[SCAN] Sc3RuGa2Al3 in P-62m: volume per atom = 17.4 Å³/atom
[PBEsol] ZrTi4MoN6 in P3m1: volume per atom = 9.8 Å³/atom
[r2SCAN] Zr2CN in Pmmn: volume per atom = 12.6 Å³/atom
[r2SCAN+D4] Ga2AlN2P in Imm2: volume per atom = 13.6 Å³/atom
[r2SCAN] ZnSc2HfO6 in R-3: volume per atom = 12.1 Å³/atom
[MACE-MPA-0 (machine-learned potential)] TaNiCo2Cu2 in Imm2: volume per atom = 12.3 Å³/atom
[MACE-MPA-0 (machine-learned potential)] Na2Cu2ZrTe4 in C2/m: volume per atom = 26.1 Å³/atom
[PBEsol] Mn3Co4Sn in I4/mmm: volume per atom = 12.0 Å³/atom
[PET-MAD-S 1.6+D3(BJ) (machine-learned potential)] 3R-MoSe2, +1% uniaxial strain along [1-100]: volume per atom = 20.7 Å³/atom
[PET-OMat-S (machine-learned potential)] Sc2NiZn3 in R-3m: volume per atom = 16.1 Å³/atom
[r2SCAN] Zn3S2Se in R3m, +1.5% biaxial strain in the (0001) plane: volume per atom = 21.0 Å³/atom
[r2SCAN] Ta5W in P-3m1: volume per atom = 17.6 Å³/atom
[HSE06] TiPdPtGa in F-43m: volume per atom = 15.0 Å³/atom
[PET-OMat-S (machine-learned potential)] As2Te5 in Fdd2: volume per atom = 46.0 Å³/atom
[vdW-DF2] BaBiO3 in P-1: volume per atom = 18.1 Å³/atom; vs measured: BaBiO3 (C2/m): volume = 16.42 Å³/atom (diffraction)
[BEEF-vdW] Sr3SSe2 in P-3m1, at 0.5 GPa: volume per atom = 30.3 Å³/atom
[PBEsol] Pb2ScNbO6 in P4/mmm: volume per atom = 13.3 Å³/atom
[HSE12s] InGa5Sb6 in P3m1: volume per atom = 29.9 Å³/atom
[LDA] Ta4N3 in I4/mmm: volume per atom = 11.4 Å³/atom
[HSE06] Tl2SbBi in I-42d: volume per atom = 38.9 Å³/atom
[r2SCAN] RbKMgH4 in I4mm: volume per atom = 16.5 Å³/atom
[AM05] Pb2CaSnTe4 in P2/m: volume per atom = 32.8 Å³/atom
[optB88-vdW] Ta2CrIr in P4/mmm: volume per atom = 15.5 Å³/atom
[HSE06] LaNiGe in P4/nmm: volume per atom = 21.0 Å³/atom